Calculated properties

In experiments on GaTe0.5Se0.5 (alloy, monoclinic, C2/m), the band gap is 1.8 eV (nanostructure, photoluminescence). With HSE06@PBE, we obtain for rhombohedral ordered GaTe$_{0.5}$Se$_{0.5}$ [R3m] a computed energy band gap of 0.68 eV. As measured, Zn (P63/mmc) has a volume of 15.21 Å³/atom (diffraction). With DFT (PBEsol), we obtain for hcp Zn [P63/mmc] a V/N of 13.9 Å³ per atom. With DFT (PBEsol), we obtain for Zn4TeS2Se [Pm] an average electron effective mass of 0.12 m_e. Calculations on orthorhombic PtSn$_4$(001) surface [Ccce] (film thickness 6.5 Å) with PET-OMat-S (machine-learned potential) yield a surface energy of 0.54 J/m2. In experiments on WN (P-6m2), the formation enthalpy is -24.5 kJ/mol (δ, WC-type, 298 K). Calculations on δ-WN [P-6m2] with DFT (r2SCAN) (remark: doubtful: it includes the strain energy of another functional's geometry) yield a ΔH$_f$ of -0.19 eV per atom. With DFT (PBE), we obtain for hexagonal CsMgBr3 (cesium magnesium tribromide) [P6_3/mmc] a V/N of 34.5 Å³ per atom. With DFT (PBEsol), we obtain for TiN(001) surface (film thickness 14.7 Å) a mean NN distance of 2.070 Å, a slab thickness between the outermost nuclei of 12.74 Å and a shortest nearest-neighbor distance of 1.985 Å. Calculations on S$_{Br}$ in rhombohedral Na$_4$PBr [R-3m] (1 of 4 replaced) with DFT (r2SCAN) (remark: doubtful: it includes the strain energy of another functional's geometry) yield a substitution energy E$_{sub}$ of 0.42 eV. Calculations on cubic La$_3$YAl$_4$O$_{12}$ [Im-3m] with hybrid DFT (HSE06) yield a computed energy band gap of 4.77 eV. With PET-OMat-S (machine-learned potential), we obtain for orthorhombic CoNi$_2$Si$_6$(100) surface [Immm] (film thickness 7.6 Å) a surface energy of 1.38 J/m2. Calculations on trigonal NbTiN$_2$ [P3m1] with DFT (PBEsol) yield a unit-cell edge length a of 3.166 Å and a cell parameter along the c axis of 5.678 Å. With DFT (PBEsol), we obtain for ScIn2AlO6 [R3] (remark: doubtful) a direction-averaged hole mass m$_h$ (harmonic mean) of 2.436 m_e. With rev-vdW-DF2, we obtain for a two-dimensional crystal of α-SnSe [Pnma] (N = 4 layers) (remark: doubtful) a cleaving energy of 0.45 J/m2. Calculations on trigonal In$_3$PAs$_2$ [P3m1] with DFT (PBEsol) yield a ΔH$_f$ of -0.20 eV per atom. With HSE06@PBE, we obtain for a two-dimensional crystal of TlF-II (N = 3 layers) a computed smallest valence-to-conduction band gap at the same k-point of 4.059 eV. With DFT (PBEsol), we obtain for trigonal ordered Ga$_{0.5}$Al$_{0.5}$Bi(11-20) surface [P3m1] (film thickness 6.7 Å) a mean NN distance of 2.731 Å, a slab thickness between the outermost nuclei of 5.011 Å and a shortest nearest-neighbor distance of 2.716 Å. With DFT (PBE), we obtain for neutral Te$_{i}$ in monoclinic ordered Sn$_{0.5}$Ge$_{0.5}$Te [Pm] (vs. pure elements, 24 atoms/cell) (remark: doubtful: it includes the strain energy of another functional's geometry) an energy of formation of 3.53 eV. With DFT (PBEsol), we obtain for Br$_{S}$ in hexagonal CdS (1 of 24 replaced) a unit-cell edge length a of 4.144 Å, a cell parameter along the c axis of 6.761 Å, a ⟨d⟩ from the doped site to its 4 NNs of 2.840 Å and a lattice volume change on a per-atom basis of 1.740 %. Calculations on orthorhombic TiPN$_3$ [Amm2] with DFT (PBEsol) yield a V/N of 12.7 Å³ per atom. With HSEsol, we obtain for rhombohedral InAlO$_3$(11-20) surface [R3m] (film thickness 11.5 Å) a computed smallest valence-to-conduction band gap at the same k-point of 2.978 eV. Calculations on triclinic Sb$_3$AsP$_4$ [P1] with PBE+D3(BJ) yield an ω$_{max}$(Γ) of the simulation cell of 319.3 1/cm and a mixing energy relative to AsP and SbP in the Cmc21 structure of 9.436 meV atom⁻¹. Calculations on a neutral C vacancy (site 1 of 3) in Si2CGe [P3m1] (36-atom cell) with GFN1-xTB (tight binding) yield a DOS within ~0.4 eV of E$_F$ of 0.166 states/eV per atom. With PET-OMat-S+D3(BJ) (machine-learned potential), we obtain for monoclinic ordered Hg$_{0.6}$Zn$_{0.4}$Se$_{0.2}$Te$_{0.8}$(010) surface [Cm] (film thickness 9.0 Å) a surface energy of 0.31 J/m2. Calculations on trigonal Ge$_7$C [P3m1] with GFN1-xTB (tight binding) yield a DOS within ~0.4 eV of E$_F$ of 0.159 states/eV per atom. Calculations on rock-salt LaTe(001) surface [Fm-3m] (film thickness 19.5 Å) with DFT (PBE) yield a mean NN distance of 3.192 Å, a slab thickness between the outermost nuclei of 16.69 Å and a shortest nearest-neighbor distance of 3.101 Å. With revPBE+D3(BJ), we obtain for C$_{N}$ (site 2 of 4) in trigonal ordered In$_{0.75}$Ga$_{0.25}$N [P3m1] (x_C = 25%) a computed energy gap between occupied and unoccupied states of 0.000 eV. With DFT (PBEsol), we obtain for neutral B$_{i}$ in tetragonal OsO$_2$ [P4$_2$/mnm] (24-site supercell) a DOS within ~0.4 eV of E$_F$ of 0.463 states/eV per atom. With DFT (PBEsol), we obtain for the (100) surface of GeSiO4 [Cmmm] (9.1 Å film) an ionization energy of 7.80 eV. With rev-vdW-DF2, we obtain for Cl$_{S}$ (next to 3 Mo) in trigonal TiMoS$_2$Te$_2$ [P3m1] (1 of 8 replaced) a substitution energy E$_{sub}$ of 0.50 eV. With revTPSS, we obtain for neutral Vac$_{Mo}$ in rhombohedral MoW$_2$N$_3$ [R32] (24-site supercell) a DOS within ~0.4 eV of E$_F$ of 0.428 states/eV per atom. Calculations on neutral Vac$_{Te}$ in hexagonal ZnTe [P6$_3$mc] ((0001) biaxial strain ε = +1%, 36-atom cell, Zn-rich limit) with SevenNet-0 (machine-learned potential) yield an energy of formation of 1.66 eV. With DFT (PBE), we obtain for NbN [Amm2] (under -1.2% of biaxial strain in the (10-10) plane) a unit-cell edge length a of 2.846 Å, a lattice parameter b of 2.924 Å and a cell parameter along the c axis of 5.163 Å.